HSE06 run on Hf2FeSi (Pmmn) (remark: doubtful) finished: total-energy difference E − E_Cmcm = 11.35 meV/atom
HSE06+D3(BJ) run on tantalum(IV) selenide (Fmm2), (010) plane strained biaxially by +1% finished: average volume per atom = 21 Å^3/atom [lab value: unstrained TaSe2 (P63/mmc): volume = 21.58 Å³/atom (diffraction)]
SevenNet-l3i5+D3(BJ) (machine-learned potential) run on CCl2F3I (Cmce) (remark: doubtful: it relaxed to a cell whose proportions differ from the given one's by over 8%) finished: enthalpy of formation = -1.1 eV/atom
r2SCAN run on SrBa2O3 (C2/m), C2 ordered phase finished: average volume per atom = 20 Å^3/atom
r2SCANh run on trirutile VTa2O6, (100) plane strained biaxially by +2% (remark: not the ground state) finished: computed band gap = 1.0 eV
SevenNet-l3i5 (machine-learned potential) run on CdPt6Sc (P4/mmm), lattice fixed to that of ScPt6Zn finished: elastic modulus C44 = 92.04 GPa, νH = 0.357, longitudinal acoustic velocity (polycrystalline average) = 4.387 km/s, polycrystalline transverse sound velocity = 2.069 km/s, Debye temperature from elastic constants = 276.6 K
PBEsol run on Pb3SnMn2 (Fmm2), (001) biaxial strain, ε∥ = +2.4%, ε⊥ = 0 finished: mean nearest-neighbour (NN) spacing = 2.901 Å, shortest Mn–neighbor distance in the first coordination shell = 2.832 Å, d_max from Mn to its first coordination shell = 2.965 Å
r2SCAN run on Ta7Co6 (R-3m), at 1.5 GPa finished: relative volume change = -0.604 %
PBEsol+D3(BJ) run on lanthanum(III) hydride (P63/mmc) finished: enthalpy of formation = -0.7 eV/atom
r2SCAN run on ordered Ba0.5Sr0.5Cd (R3m) finished: Debye temperature from elastic constants = 129.6 K
PBEsol run on Ga3S4 (C2/m) finished: enthalpy of formation = -0.6 eV/atom
rev-vdW-DF2 run on diphosphorus trioxide (P21/m) finished: me* = 1.87 m₀